First-principles data

When CuAlBr4 (P-42c) is measured, the optical gap is 4.39 eV (powder, diffuse reflectance onset). At the HSE06 level, alpha-CuAlBr4 (P-42c) shows a computed smallest direct gap of 4.037 eV.